1. Mn15Si17O48 (space group P1): r2SCAN+U shear modulus 47 GPa, Young's modulus 120 GPa
2. ErPt (space group P63/mmc): GGA-PBEsol shear modulus 41 GPa, Young's modulus 110 GPa
3. CsLi2Bi (space group Pmmn): r2SCAN+rVV10 shear modulus 10 GPa, Young's modulus 24 GPa
4. grossite CaAl4O7: r²SCAN shear modulus 49 GPa, Young's modulus 129 GPa
5. Hf2Sb (space group I4/mmm): r²SCAN shear modulus 31 GPa, Young's modulus 85 GPa
6. NiIn6Hf(BO3)8 (space group R-3): r²SCAN shear modulus 79 GPa, Young's modulus 205 GPa
7. ZrO2 (space group P21/m): r²SCAN shear modulus 77 GPa, Young's modulus 200 GPa; vs measured: ZrO2 (P21/c): Young's modulus 244 GPa (powder, compiled measurements extrapolated to zero porosity); ZrO2 (monoclinic, P21/c): shear modulus 96.5 GPa
8. ZrOsB (space group P-62m): r²SCAN shear modulus 166 GPa, Young's modulus 411 GPa
9. ordered InTe0.5Se0.5 (space group R3m): r2SCAN+rVV10 shear modulus 14 GPa, Young's modulus 35 GPa
10. CoTi2Se4 (space group C2/m): r²SCAN shear modulus 48 GPa, Young's modulus 117 GPa
11. Nb20Co3Pt6Al (space group P2/m): r²SCAN shear modulus 96 GPa, Young's modulus 250 GPa
12. FeNiIn (space group F-43m): r²SCAN shear modulus 34 GPa, Young's modulus 93 GPa
13. K3ScV2O8 (space group P-3m1): r²SCAN shear modulus 34 GPa, Young's modulus 85 GPa
14. FeB-type MnB: r²SCAN shear modulus 194 GPa, Young's modulus 471 GPa
15. IrIn3 (space group Pnma): r²SCAN shear modulus 41 GPa, Young's modulus 109 GPa
16. AcAl4 (space group I4/mmm): r²SCAN shear modulus 35 GPa, Young's modulus 91 GPa